Computed values

crystal	symmetry	functional	volume [Å³ per atom]	measured
LaSiI	P$\bar{3}$m1	r2SCAN+rVV10	30.5	-
vacancy-ordered double perovskite Cs$_{2}$ZrCl$_{6}$	-	GGA-PBE	34.6	volume 31.31 Å³/atom (diffraction)
Sr$_{2}$ScOsO$_{6}$	P2$_{1}$/m	r2SCAN meta-GGA	12.8	-
Ba$_{2}$MnRhO$_{6}$	P$\bar{3}$m1	r2SCAN+U	14.1	-